## K2TaSbO6 (space group P4/mmm)
DFT-PBE results
calculated band gap: 0.39 eV

## CaCdBr$_{4}$ (space group P2/m), +1.5% uniaxial strain along [001]
GLLB-SC results
calculated band gap: 5.06 eV

## Co$_{4}$GeSi$_{3}$ (space group R3), +1% biaxial strain in the (0001) plane
DFT-PBEsol results
calculated band gap: 0.00 eV

## NaCuVO$_{4}$ (space group Cmcm)
rev-vdW-DF2 results
calculated band gap: 0.00 eV

## PbSi$_{5}$C$_{6}$ (space group P3m1)
DFT-PBE results
calculated band gap: 0.20 eV

## Li2SrSiO4 (space group P3121)
DFT (LDA) results
calculated band gap: 4.65 eV

## CrVBi$_{2}$ (space group P-3m1)
SCAN results
calculated band gap: 0.00 eV

## Nd2HgGeO6 (space group P4/mmm), on the lattice of Nd2HgSiO6
DFT-PBEsol results
calculated band gap: 0.00 eV

## Zr3TiS8 (space group Pmm2)
HSEsol results
calculated band gap: 1.27 eV

## VMo3P4 (space group Pmm2), +1% uniaxial strain along [001]
DFT-PBE results
calculated band gap: 0.00 eV

## titanium dioxide-II (space group Pbcn)
hybrid DFT (HSE06) results
calculated band gap: 4.12 eV
expt.: TiO2 (Pbcn): band gap = 3.18 eV (powder, nanostructure, valence-loss EELS and UV-VIS diffuse reflectance)

## zincblende indium arsenide, -1.6% biaxial strain in the (001) plane
DFT-PBE results
calculated band gap: 0.00 eV
expt.: unstrained InAs (sphalerite, F-43m): band gap = 0.36 eV (at Γ)